Calculated properties

| compound | symmetry | system | measured | method | remark | result |
|---|---|---|---|---|---|---|
| NaKAuP | Ama2 | - | - | r2SCAN meta-GGA | - | hole conductivity effective mass (directional harmonic mean) 0.754 m_0 |
| Ti4Si3Pt | Cmmm | - | - | DFT (PBEsol) | doubtful: it relaxed to a cell whose proportions differ from the given one's by over 8% | phonon-limited in-plane resistivity ρab at room temperature 31.45 μΩ·cm; phonon-limited electrical resistivity ρc at room temperature 35.65 μΩ·cm; EPC constant λ 0.458; electronic MFP λe (T = 300 K) 3.970 nm |
| solid hydrogen peroxide (HO) | - | (110) in-plane biaxial strain of +2.4%, no out-of-plane cell relaxation | - | DD-r²SCANH | - | calculated Eg (direct) 10.62 eV |
| orthorhombic ordered Mo0.25W0.75 | Immm, orthorhombic | - | - | HSE06 hybrid DFT | - | electronic DOS in a window of about ±0.2 eV centered on the Fermi energy 0.345 states/eV per atom; average electron speed at the Fermi level 8.596 10⁵ m/s |
| trigonal Ga2AlP2As | P-3m1, trigonal | at 6 gigapascals | - | HSE03 | without LO-TO splitting | ω_max(Γ) 317 cm^-1 |
| rhombohedral Zr-Nb-Ir compound Zr3Nb3Ir2 | R32, rhombohedral | - | - | DFT (PBEsol) | without LO-TO splitting | ω_max(Γ) 280 cm^-1 |
| cubic zirconium tantalum nitride Zr3TaN | Pm-3m, cubic | using the Ti3TaN cell parameters | - | HSE06 hybrid DFT | - | electronic DOS in a window of about ±0.2 eV centered on the Fermi energy 0.387 states/eV per atom |
| monoclinic Ir2P2TeS | P21, monoclinic | - | - | HSE06 hybrid DFT | - | average distance between Te and its 4 nearest neighbours 2.520 Å; average distance between S and its 4 nearest neighbours 2.435 Å |
| B4N2PAs | P3m1 | at 12 GPa | - | GFN1-xTB (tight binding) | - | average volume per atom 9 A^3/atom |
| MgZn3Se4 | P-43m | - | - | HSE06 hybrid DFT | without LO-TO splitting | ω_max(Γ) 298 cm^-1 |
| rock-salt ScN | - | uniaxially strained by +4.5% along [111], zero transverse strain | ScN (Fm-3m): highest zone-centre phonon 340.7 cm⁻¹ (film, spectroscopic ellipsometry) | PET-MAD-S 1.6 (machine-learned potential) | without LO-TO splitting | ω_max(Γ) 318 cm^-1 |
| rhombohedral Sr-Ni-Cu-Ga compound SrNiCuGa | R3m, rhombohedral | - | - | MACE-MPA-0 (machine-learned potential) | - | formation energy per atom -0.3 eV atom⁻¹ |
| monoclinic K5AuI3Br | Cm, monoclinic | - | - | PET-OMAD-S (machine-learned potential) | - | Hill-averaged shear modulus GH 5.79 GPa; Hill-averaged Young's modulus 14.90 GPa; Γ-point frequency of the computational cell's topmost phonon branch 125.8 cm^-1; ΔE_mix vs. C2/m K5AuI4 and C2/m K5AuBr4 3.237 meV/atom; Voigt-Reuss-Hill Poisson ratio ν_VRH 0.286; aggregate compressional wave velocity VP 2.336 km/s |
| monoclinic Nb2SO3 | Pm, monoclinic | - | - | r2SCAN meta-GGA | - | calculated Eg 0.0 eV |
| trigonal hafnium zirconium titanium nitride HfZr3Ti2N6 | P-3m1, trigonal | - | - | HSE06 hybrid DFT | - | average volume per atom 11 A^3/atom |
| RuPdZnGa | F-43m | - | - | MACE-MPA-0 (machine-learned potential) | - | aggregate compressional wave velocity VP 5.000 km/s; transverse elastic wave velocity in the polycrystal 2.554 km/s; Debye temperature from elastic wave velocities 352.8 K |